First-principles data

| Crystal | Symmetry | System | expt. | Method | Remark | Result |
|---|---|---|---|---|---|---|
| LaPdGa | P-6m2 | - | - | DFT-LDA | - | energy of formation -0.81 eV per atom |
| tetragonal CsCl2 | I4/mmm | Ba_{Cs}, 1 in every 10 substituted | - | DFT (r2SCAN) | - | calculated widest gap near the Fermi level 1.190 eV; calculated gap between filled and empty levels 1.190 eV |
| tetragonal NbRh4Al5 | P4/mmm | - | - | DFT (r2SCAN) | - | calculated band gap 0.00 eV |
| rhombohedral Zr3TaS8 | R-3m | isolated sheet, 3-layer-thick film | - | DFT (PBEsol) | - | work function 5.45 eV |
| V3AgS6 | R-3 | (11-20) surface, 10.9 Å film | - | vdW-DF-cx | doubtful: the cells may differ in a second way, such as a distortion that only some of them made, so their differences needn't come from the stated change | density of states within about 0.2 eV of the Fermi level 0.434 states/eV per atom |
| triclinic Pd13Sn2 | P-1 | V_{Sn}⁰, supercell of 30 atoms | - | hybrid DFT (HSE06) | - | density of states within about 0.4 eV of the Fermi level 0.835 states/eV per atom |
| rhombohedral LaOH | R-3m | (11-20)-oriented surface, thickness t = 4.0 Å | - | r2SCAN+D4+SOC | - | ionization potential 4.72 eV |
| cubic caesium silver iron chloride | - | - | a = 10.214 Å (30 K, neutron powder diffraction) | DFT (r2SCAN) | not the ground state | lattice constant a 10.28 Å |
| scandium(III) bromide (ScBr3) | - | isolated sheet | - | DFT (r2SCAN) | - | ionization potential 7.66 eV |
| rhombohedral V3Fe3Al2 | R3m | - | - | DFT (r2SCAN) | - | lattice constant a 4.080 Å; lattice constant c 20.11 Å |
| tetragonal Sr2Ni4AlGe3 | P-4m2 | V_{Ge}⁰ (4-fold site), 30-atom cell, chemical potentials of the pure elements | - | hybrid DFT (HSE06) | doubtful: it includes the strain energy of another functional's geometry | defect formation energy 2.53 eV |
| CdSiPAs | Cc | (010) surface, 8.1 Å film | - | hybrid DFT (HSE06) | - | calculated band gap 1.44 eV |
| NiMoAlB2 | C2/m | - | - | SOGGA | doubtful: the cell and its end members may not have kept one structure | energy of mixing from Ni2AlB2 and Mo2AlB2 in the Cmmm structure 165.0 meV/atom |
| triclinic Ba3CoC4 | P-1 | - | - | DFT (r2SCAN) | - | density of states within about 0.4 eV of the Fermi level 0.409 states/eV per atom |
| tetragonal Pt5Pd3 | P4/mmm | (110)-oriented surface, thickness t = 5.9 Å | - | hybrid DFT (HSE06) | doubtful: it includes the strain energy of another functional's geometry | surface energy 1.82 J/m² |
| orthorhombic copper germanium sulphide (Cu2GeS3) | Imm2 | (100)-oriented surface, thickness t = 7.5 Å | - | MACE-MPA-0 (machine-learned potential) | - | surface energy 0.35 J/m² |
| MoGeO4 | I41md | - | - | DFT-LDA | - | net moment 0.19 μB per atom |
| tetragonal Fe7Co | I4/mmm | (100)-oriented surface, thickness t = 5.9 Å | - | DFT (r2SCAN) | - | work function 4.85 eV |
| CuNO3 | R-3c | - | - | DFT (r2SCAN) | - | lattice constant a 4.685 Å; lattice constant c 15.60 Å |
| triclinic CrGaSe3 | P-1 | Ge_{Ga}, 1 in every 6 substituted | - | SCAN+rVV10 | - | net spin moment of the cell 17 μB; largest spin moment on one atom 3.064 μB |
| BaMgF4 | - | (010) film, about 7 Å thick, with H for the outermost F | - | DFT (r2SCAN) | - | electron affinity 1.87 eV |
| orthorhombic strontium titanium trioxide (SrTiO3) | Imma | Ni_{Ti}, 1 in every 6 substituted | - | DFT (r2SCAN) | - | substitution energy 8.12 eV |
| cubic Ga4AsBi3 | P-43m | Bi_{As}⁰, supercell of 32 atoms | - | DFT (PBEsol) | - | density of states within about 0.4 eV of the Fermi level 0.095 states/eV per atom |
| monoclinic In5Ga2P3As4 | Cm | V_{As}⁰ (site 2 of 4), supercell of 42 atoms | - | DFT (r2SCAN) | doubtful: the moment doesn't fit the electron count, so bands are partly filled on this k-mesh | net spin moment of the cell 0.556 μB; largest spin moment on one atom 0.056 μB |